Simulation summary

LDA run on ReTa₄C₅ (R3m) finished: TD-DFT optical penetration depth δp at λ = 30.4 nm = 7.1 nm, TD-DFT optical penetration depth δp at λ = 58.4 nm = 5.7 nm, 30.4 nm reflectivity calculated with time-dependent DFT = 2.9 %, 58.4 nm reflectivity calculated with time-dependent DFT = 30.3 %
phonons alone in PBEsol, at 300 K run on ThSbTe (P4/nmm) finished: electron mean free path at 300 K = 8.9 nm
r²SCAN run on Sc3BSb (Pm-3m) finished: minimum over directions of the r2SCAN phonon-limited resistivity ρ at 300 K = 37.06 uOhm cm, resistivity ratio of the least conductive to the most conductive direction at the r2SCAN level = 1, Ziman resistivity ρe-ph at T = 77 K (r²SCAN) = 4.79 uOhm cm, temperature coefficient of the phonon-limited resistivity at 300 K in r2SCAN = 0.38 % per K, Drude relaxation time at 300 K = 14.6 fs, r2SCAN plasma frequency = 3.01 eV
PBEsol run on InAgPd₄Si (P4/mmm) finished: E_f = -0.5 eV atom⁻¹
r²SCAN run on KCuS (Pnma) finished: volume = 29 A^3/atom
PBEsol+DMFT at 600 K run on GaInMnO₄ (R3m), double counting: following, kelvin: 600 finished: magnetic-ion character at the poorer band edge in DMFT, set to 0 if gapless or if a wide band determines the gap = 0.0 %
r²SCAN+rVV10 run on cesium dichloroiodide (Pnma) finished: mean refractive index change per unit pressure = 65.08 10⁻³ per GPa, maximum stress-optic coefficient = 45.5 per TPa, maximum M2 (longitudinal acoustic mode) = 145.01 10⁻¹⁵ s³/kg, maximum Brillouin figure of merit n⁷p²/(ρv) = 1565.3 10⁻⁹ m² s/kg
r²SCAN run on ThGa2 (I41/amd) finished: E_f = -0.7 eV atom⁻¹; vs experiment: formation enthalpy -165.3 kJ/mol (298.15 K, high-temperature gallium solution calorimetry)
r²SCAN run on tellurium monoiodide (R3̄m) finished: theoretical density = 5.54 g/cm^3, formation energy with respect to competing phases = 60 meV atom⁻¹, cohesive energy = 1.80 eV atom⁻¹; vs experiment: TeI (β, C2/m): density 5.57 g/cm³ (single crystal, observed density, direct density measurement)
r²SCAN+rVV10 run on GeH₂·NH₃·H₂O (P2₁/c) finished: total magnetic moment per atom = 0.0 Bohr magnetons per atom
PBEsol with the coupling to phonons run on CuRhZr₄ (P4/nbm) finished: Sommerfeld constant γ = 18.51 mJ/(mol K²)
r²SCAN+rVV10 run on CdBa₂Te₃ (Pnma) finished: total magnetic moment per atom = 0.0 Bohr magnetons per atom
HSE06 run on magnesium indium sulfide (Imma) finished: calculated electronic band gap = 2.0 eV
r²SCAN run on CaLiSb (Pnma) finished: ε_elec from r2SCAN = 9.02
r²SCAN run on Mg₃LiGe (P4/nmm) finished: volume = 22 A^3/atom
r²SCAN run on SnBaLi₂S₄ (I4̄2m) finished: effective hole mass mh* along the direction of largest mass = 1.75 m_e, VB1–VB2 splitting at the VBM = 0.44 eV, min[E_CB2(k) − E_CB1(k)] for k near the CBM = 1.57 eV, minimum splitting between the top two valence bands near the VBM = 0.32 eV, absolute CBM offset between spin channels = 0.00 eV, energy separation between the VBM and the opposite-spin valence band edge = 0.00 eV